Simulation summary

TbInSiO5 [C2/c, #15]
functional: r²SCAN
remark: 4f levels left out
computed Eg: 3.6 eV

GaCrGeS5 [Pmn21, #31]
functional: r²SCAN+rVV10
computed Eg: 1.0 eV

PbF2 [P-62m, #189]
functional: G0W0 with spin-orbit coupling
computed Eg: 5.2 eV
lab value: PbF2 (Fm-3m): band gap 5.84 eV (298 K, reflectance)

K5BaNb6O18 [P4/mmm, #123]
functional: r²SCAN
computed Eg: 0.0 eV

Ba3SbAs [Pnma]
functional: r²SCAN+rVV10
computed Eg: 1.1 eV

β-AlF3
functional: HSE
computed Eg: 10.3 eV
lab value: AlF3 (R-3c): band gap 11.0 eV (approximate value)

YAl3S6 [R-3m]
functional: r²SCAN+rVV10
computed Eg: 0.0 eV

CoSnO4 [Pbcn, #60]
functional: r²SCAN+U
computed Eg: 1.4 eV

La4B6O15 [I-43d, #220]
functional: HSE
computed Eg: 6.2 eV

half-Heusler FeTiTe
functional: HSE
computed Eg: 2.0 eV

CaCdSe2 [Pmn21, #31]
functional: r²SCAN
computed Eg: 1.3 eV

NiC [P-3m1]
functional: r²SCAN+rVV10
computed Eg: 0.0 eV

chalcopyrite CdSiAs2 [I-42d, #122]
functional: DD-RSH-CAM with spin-orbit coupling
computed Eg: 1.5 eV
lab value: band gap 1.6 eV

CaBe3O4 [Pca21]
functional: r²SCAN
computed Eg: 4.8 eV

Co2Fe6VO8(PO4)3 [C2, #5]
functional: r²SCAN+U
computed Eg: 0.6 eV

NaLaTaMoO6 [P21, #4]
functional: HSE
computed Eg: 2.4 eV

Fe2Co2Ge [R-3m, #166]
functional: r²SCAN
computed Eg: 0.0 eV

MgFeAg2 [P4/nmm, #129]
functional: r²SCAN
computed Eg: 0.0 eV

Mg2TiNbO5N [P1, #1]
functional: HSE
computed Eg: 4.3 eV

Ba2CuTiN3 [P4/nmm, #129]
functional: r²SCAN
computed Eg: 0.0 eV

BaFe12O19 [P63mc, #186]
functional: HSE
computed Eg: 2.5 eV

LaZr3N5 [Cmcm, #63]
functional: r²SCAN
computed Eg: 0.5 eV

OsSbTe [P21/c]
functional: G0W0 with spin-orbit coupling
computed Eg: 1.3 eV

Bi2Cd2Mn3In2Ga2Te8 [Pmm2, #25]
functional: HSE
computed Eg: 0.8 eV